Simulation summary

- Mo3SSe4Te (space group #8): GFN1-xTB (tight binding) (remark: doubtful: it relaxed to a cell whose proportions differ from the given one's by over 8%) theoretical widest gap near the Fermi level 0.880 eV, theoretical gap between filled and empty levels 0.880 eV
- Li2CuMoWO8 (space group #1), neutral lithium vacancy (site 2 of 2), supercell size: 26 atoms: DFT (r2SCAN) theoretical widest gap near the Fermi level 1.237 eV, theoretical gap between filled and empty levels 0.344 eV
- In4Ga3P6As (space group #8), neutral indium vacancy (site 2 of 4), supercell size: 28 atoms: DFT (r2SCAN) theoretical widest gap near the Fermi level 1.096 eV, theoretical gap between filled and empty levels 0.000 eV
- tin carbide (SnC) (space group #186): DFT (PBE) theoretical widest gap near the Fermi level 0.733 eV, theoretical gap between filled and empty levels 0.733 eV
- SnSi3C4 (space group #215), neutral tin self-interstitial, supercell size: 32 atoms: DFT (PBEsol) theoretical widest gap near the Fermi level 0.807 eV, theoretical gap between filled and empty levels 0.000 eV
- GaAl3O6 (space group #146), zinc at the gallium position, 1/4 substitution: mBJ theoretical widest gap near the Fermi level 6.101 eV, theoretical gap between filled and empty levels 0.000 eV; vs lab value: GaAl3O6 (alloy, R-3c): band gap 7.88 eV (film, XPS energy-loss onset)
- Zn6S2Se3Te (space group #156), neutral sulfur vacancy (site 1 of 2), supercell size: 36 atoms: HSE06@PBE (remark: doubtful) theoretical widest gap near the Fermi level 1.056 eV
- Ga4AsP3 (space group #215), neutral oxygen interstitial defect, supercell size: 32 atoms: PBE0@PBE theoretical widest gap near the Fermi level 2.605 eV, theoretical gap between filled and empty levels 2.605 eV; vs lab value: GaP0.75As0.25 (alloy, F-43m): band gap 2.12 eV (300 K, indirect, single-crystal epitaxial film, optical measurement)
- Cs2PdF6 (space group #225), gold at the palladium position, 1/4 substitution: DFT (PBEsol) theoretical widest gap near the Fermi level 0.851 eV, theoretical gap between filled and empty levels 0.540 eV
- zinc-blende CdTe (space group F-43m): DFT (PBEsol) theoretical widest gap near the Fermi level 0.640 eV, theoretical gap between filled and empty levels 0.640 eV; vs lab value: band gap 1.5 eV (sphalerite, at Γ)
- In2Al3P2As3 (space group #8), neutral arsenic-on-indium antisite defect (next to 3 As and 1 P), supercell size: 30 atoms: HSE06@PBE theoretical widest gap near the Fermi level 0.823 eV, theoretical gap between filled and empty levels 0.823 eV
- rock-salt silver(I) chloride (space group #225): HSE06@PBE theoretical widest gap near the Fermi level 2.357 eV, theoretical gap between filled and empty levels 2.357 eV; vs lab value: band gap 3.2 eV (298 K)